Task: estimate the MACE-MPA-0 (machine-learned potential) result for ClHLi₂Se (Imma, orthorhombic).
Answer: average volume per atom 21 Å^3/atom

Task: estimate the PBE+D3 result for ordered In₀.₇₅Ga₀.₂₅P (P-43m, cubic).
Answer: average volume per atom 25 Å^3/atom

Q: What does PET-MAD-S 1.6+D3(BJ) (machine-learned potential) give for Br₄Ti (C2/c, monoclinic) (+1.2% biaxial strain in the (001) plane)?
A: The average volume per atom is 30 Å^3/atom.
Experiment gives unstrained Br4Ti (Pa-3) a volume of 35.67 Å³/atom (diffraction).

Task: estimate the LDA result for PbSi2S (Cm) (at 1.5 GPa).
Answer: average volume per atom 21 Å^3/atom

Q: What does PET-MAD-S 1.6 (machine-learned potential) give for K6HgTe4 (P63mc)?
A: The average volume per atom is 40 Å^3/atom.

Task: estimate the PBEsol result for ordered Hf₀.₂₅Zr₀.₇₅S₂ (P-4m2, tetragonal) (at 1.5 GPa).
Answer: average volume per atom 20 Å^3/atom

Q: What does revPBE give for AuC₂N₂Rb (R-3, rhombohedral) (-0.8% biaxial strain in the (0001) plane)?
A: The average volume per atom is 29 Å^3/atom.
When unstrained AuC2N2Rb (C2/c) is measured, the volume is 22.07 Å³/atom (diffraction).

Task: estimate the PBE result for La₂PdZn (P4/mmm, tetragonal).
Answer: average volume per atom 26 Å^3/atom

Task: estimate the PET-OMAD-S (machine-learned potential) result for AlBaSi (P-6m2, hexagonal) (-1.5% biaxial strain in the (0001) plane).
Answer: average volume per atom 26 Å^3/atom

Task: estimate the LDA result for baddeleyite-type O₂Ti.
Answer: average volume per atom 9 Å^3/atom
Experiment gives O2Ti (P21/c) a volume of 8.68 Å³/atom (diffraction).

Q: What does PET-OMAD-S (machine-learned potential) give for CoGa₅Y (P4/mmm, tetragonal) (+3% biaxial strain in the (001) plane)?
A: The average volume per atom is 17 Å^3/atom.

Task: estimate the GFN1-xTB (tight binding) result for ordered W₀.₅Mo₀.₅SSe (P3m1, trigonal) (-0.5% biaxial strain in the (0001) plane).
Answer: average volume per atom 18 Å^3/atom